CsCuZrS3 (Cmcm): theory against experiment

Band gap. Experiment gives 1.42 eV (diffuse reflectance). Calculations give 0.95 eV with PBEsol with ACBN0's U's, on the r²SCAN structure, 0.56 eV with DFT-PBEsol, 1.52 eV with DFT-HSE06, 0.64 eV with optB86b-vdW, 2.25 eV with PBE0, 0.68 eV with optB88-vdW, 1.74 eV with DD-r²SCANH with spin-orbit coupling, on the r²SCAN structure, 0.86 eV with r²SCAN+D3, 1.48 eV with r²SCANh, 1.79 eV with GLLB-SC, on the r²SCAN structure, 0.49 eV with DFT (LDA), 0.87 eV with r²SCAN with spin-orbit coupling, on the r²SCAN structure, 0.66 eV with DFT-PBE and 0.87 eV with DFT-r2SCAN.